Computed values

When Mg₂Rh₃In (Cmmm) (-2.25% axial strain in the [100] direction) is calculated with PBEsol, the softest optical mode frequency at q = 0 (negative if unstable) is 87.18 cm^-1.
We ran PBEsol on 2H delafossite silver aluminate (under +3.38% shear between [112̄0] and [0001]) and found that its strain energy Es is 0.776 meV/atom and its shear component of the stress tensor is 0.667 GPa.
When MgZn₃Se₂Te₂ (P3m1) (-2.4% biaxial strain parallel to (0001)) is calculated with GW (G0W0 from r²SCAN), the theoretical bandgap energy is 2.0 eV.
We ran PBEsol on Ti₃NbAl₄ (C2) (remark: doubtful: the average over energy may be far from the value at the Fermi level itself, and can even change the other way) and found that its density of states within about 0.2 eV of the Fermi energy is 0.788 states/eV per atom.
When LaRh₂PtB (P4/mmm) is calculated with r²SCAN-L, the density of states within about 0.2 eV of the Fermi energy is 0.199 states/eV per atom.
We ran PET-OMat-S (machine-learned potential) on SrGa2B2N (I4/mmm) (at 5 GPa) (remark: without LO-TO splitting) and found that its maximum zone-center phonon frequency (no LO-TO splitting) is 1324 cm^-1.
When scheelite-type YVO4 (I41/a) is calculated with PBEsol, the εs is 17. In experiments on YVO4 (I41/amd), the static permittivity is 9.9 (polycrystal, microwave dielectric measurement).
We ran r²SCAN+D3(BJ) on cadmium metastannate (CdSnO₃) (R3c) and found that its directionally averaged hole effective mass (harmonic mean) is 2.175 m₀ and its highest phonon frequency at q = 0 for the cell used in the calculation is 722.6 cm^-1.
When Sr₂InTaO₆ (C2/m) is calculated with DD-r²SCANH+SOC, the theoretical Eg^dir is 6.798 eV. In experiments on Sr2InTaO6 (P21/c), the band gap is 3.84 eV (powder, diffuse reflectance).
We ran r2SCAN on GdGa₃O₆ (C2/m) and found that its average electron effective mass is 0.32 m₀.
When Al₄Ga₂SbAs₅ (R3) is calculated with MACE-MPA-0 (machine-learned potential), the elastic stiffness coefficient c44 is 26.58 GPa, the highest phonon frequency at q = 0 for the cell used in the calculation is 323.7 cm^-1, the mixing energy relative to Al₂GaSb₃ and Al₂GaAs₃ in the R3 structure is 14.60 meV/atom, the Hill-averaged Poisson ratio is 0.299, the Vickers hardness predicted by an empirical model is 4.797 GPa and the longitudinal acoustic velocity (polycrystalline average) is 5.138 km/s.
We ran SevenNet-0+D3(BJ) (machine-learned potential) on Mg₂GeSe₄ (Fd3̄m) and found that its VRH shear modulus G is 19.03 GPa, its E_VRH is 52.01 GPa, its elastic stiffness coefficient c11 is 85.74 GPa, its elastic stiffness coefficient c12 is 54.69 GPa, its elastic stiffness coefficient c44 is 21.80 GPa and its Hill-averaged Poisson ratio is 0.367.
We ran MACE-MPA-0+D3(BJ) (machine-learned potential) on Ga2TeS (P63mc) and found that its elastic stiffness coefficient c44 is 11.99 GPa and its Hill-averaged Poisson ratio is 0.268.
When RbAuC2 (P4/mmm) (-1.5% uniaxial strain along [001]) is calculated with PBEsol, the strain energy Es is 7.685 meV/atom and the uniaxial stress σ (positive in tension) is -6.562 GPa.
When Ba₃SrGe₂Te₈ (Pm) is calculated with PET-OMat-S (machine-learned potential), the mean atomic volume is 39 Å^3/atom.
We ran mBJ on RbPbSbCl₆ (P312) and found that its directionally averaged hole effective mass (harmonic mean) is 5.385 m₀.
When TaNb₃W₂C₃ (P3m1) is calculated with r²SCAN+rVV10+SOC, the formation energy is -0.5 eV per atom.
When Sc₂Co₃Ga (R3̄m) (-0.5% axial strain in the [11̄00] direction) is calculated with PBEsol, the softest optical mode frequency at q = 0 (negative if unstable) is 96.32 cm^-1.
We ran HSE06 on CdCN2 (R-3m) (+3% biaxial strain in the (11-20) plane) and found that its theoretical bandgap energy is 3.3 eV.
We ran LDA on Sc₄CuAgGa₆ (Fmm2) (remark: doubtful: it includes the strain energy of another functional's geometry) and found that its mixing energy relative to Sc₂CuGa₃ and Sc₂AgGa₃ in the Pmm2 structure is 3.383 meV/atom.
When Cu2Te2S (C2/m) (+3% biaxial strain in the (001) plane) is calculated with HSE03, the mean atomic volume is 23 Å^3/atom.
We ran PET-OMat-S (machine-learned potential) on In₄NP₂Sb (P3m1) and found that its softest optical mode frequency at q = 0 (negative if unstable) is 28.52 cm^-1.
We ran PBEsol on In₄BSb₅ (R3m) (remark: without LO-TO splitting) and found that its maximum zone-center phonon frequency (no LO-TO splitting) is 511 cm^-1.
When TiNH (F4̄3m) (under +4.5% shear between [001] and [110]) is calculated with HSE06 (remark: without LO-TO splitting), the maximum zone-center phonon frequency (no LO-TO splitting) is 1263 cm^-1.
We ran SevenNet-l3i5 (machine-learned potential) on Ti3MoC3N (Amm2) and found that its VRH shear modulus G is 144.0 GPa, its E_VRH is 362.8 GPa, its Hill-averaged Poisson ratio is 0.260, its longitudinal acoustic velocity (polycrystalline average) is 8.634 km/s, its transverse elastic wave velocity in the polycrystal is 4.920 km/s and its Debye temperature (elastic) is 753.1 K.
When MgSnN2 (I-42d) (+2% uniaxial strain along [100]) is calculated with HSE06, the theoretical Eg^dir is 2.135 eV. Experiment gives unstrained MgSnN2 (alloy, Fm-3m) a band gap of 2.3 eV.
We ran r2SCAN on Ca₂MgY (P4mm) and found that its resistivity ρ at 300 K is 44 μΩ-cm.
We ran PET-OMat-S (machine-learned potential) on TaWGe₂ (Pm) and found that its formation energy is 0.2 eV per atom.
When MgZn₄S₅ (I4̄m2) is calculated with PBEsol (remark: without LO-TO splitting), the maximum zone-center phonon frequency (no LO-TO splitting) is 405 cm^-1.
We ran MACE-MPA-0 (machine-learned potential) on calcium orthostannate (Ca₂SnO₄) (Pbam) and found that its mean atomic volume is 14 Å^3/atom. Experiment gives it a volume of 13.02 Å³/atom (diffraction).
When Na₈SeS₃ (Pm3̄m) is calculated with PBEsol, the mean atomic volume is 24 Å^3/atom.
When HfPdNiAl (F4̄3m) is calculated with PBEsol (remark: without LO-TO splitting), the maximum zone-center phonon frequency (no LO-TO splitting) is 259 cm^-1.